Within GAM, the (001) surface plane of cobalt metagermanate [C2/c] (4.9 Å thin film) is found to have a calculated band gap of 0.4 eV.
The (010) surface plane of Ge6TeSe5 [Cm] (11.9 Å thin film) was studied in PBE0@PBE, where its calculated band gap equals 1.9 eV.
Within HSE06 hybrid DFT, Cs2NaFeH6 [P-3m1] (remark: doubtful: the run may have ended in a false, metastable or unconverged electronic or spin state) is found to have a calculated band gap of 0.0 eV.
Cu2In2SiGeSe8 [C2] was studied in GW (G₀W₀@HSE06), where its calculated band gap equals 2.1 eV.
Within evGW0@PBEsol, the (100) surface plane of strontium trisulfide [P-421m] (6.7 Å thin film) is found to have a calculated band gap of 3.8 eV.
Within HSEsol, cadmium selenide [P42/mnm] is found to have a calculated band gap of 1.5 eV. Experiment gives CdSe (hexagonal, P63mc) a band gap of 1.74 eV.
Within DFT-LDA, the (10-10) surface of Sc8Te [P-62m] (7.2 Å film) is found to have a calculated band gap of 0.0 eV.
The (110) surface of Ti2MoPd [Fm-3m] (11.0 Å film) was studied in HSE12s, where its calculated band gap equals 0.0 eV.
The (010) surface plane of LaPdCuSn2 [P21/m] (8.9 Å thin film) was studied in mBEEF, where its calculated band gap equals 0.0 eV.
The (110) surface plane of silver aluminum telluride [Pmn21] (7.9 Å thin film) was studied in v2-sregTM, where its calculated band gap equals 1.7 eV. Experiment gives bulk AgAlTe2 (I-42d) a band gap of 2.35 eV.
Within HISS, Li2BrI [Cm] is found to have a calculated band gap of 5.7 eV.
The (110) surface of Hf3Zr2C5 [I4/mmm] (4.6 Å film) was studied in HISS, where its calculated band gap equals 0.0 eV.
The (010) surface plane of Cu2CdGeS3Te [Cm] (7.9 Å thin film) was studied in HSE06 hybrid DFT, where its calculated band gap equals 2.4 eV.
The (100) surface of Si [C2/m] (12.0 Å film, hydrogen-capped) was studied in HSE06 hybrid DFT, where its calculated band gap equals 1.6 eV. As measured, bulk Si (cubic, Fd-3m) has a band gap of 1.11 eV.
Within DFT (PBEsol), the (100) surface plane of FeIr2Pt [I-4m2] (3.8 Å thin film) is found to have a calculated band gap of 0.0 eV.
Within OFR2, MgZnO2 [P-4m2] is found to have a calculated band gap of 1.7 eV. Experiment gives MgZnO2 (alloy, P63mc) a band gap of 4.5 eV (film).
The (100) surface plane of HfMoGe [Pnma] (13.9 Å thin film) was studied in HSE06 hybrid DFT, where its calculated band gap equals 0.0 eV.
NbVMn2 [P4/mmm] was studied in HSE06 hybrid DFT, where its calculated band gap equals 0.0 eV.
Within mBEEF, Sr4Te3 [R-3m] is found to have a calculated band gap of 0.0 eV.
K2SnBr4 [C2/m] was studied in optB88-vdW, where its calculated band gap equals 2.4 eV.
Within HSE03, the (100) surface of TaCo2Al5 [I4/mmm] (7.8 Å film) is found to have a calculated band gap of 0.0 eV.
Within HSE06 hybrid DFT, the (100) surface of HfPd4In3 [I4/mmm] (6.9 Å film) is found to have a calculated band gap of 0.0 eV.
Within r2SCAN meta-GGA, Sc3Ru2Ga [P4/mmm] is found to have a calculated band gap of 0.0 eV.
Ba3Sr2CaO6 [C2] was studied in HSE06 hybrid DFT (remark: doubtful: two programs disagree under PBEsol), where its calculated band gap equals 3.9 eV.